First-principles data

Compound; Space group; System; Theory; Remark; Theoretical bandgap [eV]; measured
MgHg3STe3; Amm2; -; HSE; -; 0.35; -
L10 PtMn; -; uniaxial [100] strain of +2.25%; HISS; -; 0.00; unstrained PtMn (P4/mmm): band gap = 0 eV (metallic, no gap)
HgInGa4Se8; P-42m; +1% (001) biaxial strain, out-of-plane dimension fixed; OFR2; -; 0.00; -
Ga6Al2P5Sb3; R3m; -1.6% biaxial strain in the (11-20) plane; r²SCAN; doubtful: the gap is so narrow that the bands may be crossed or inverted; 0.02; -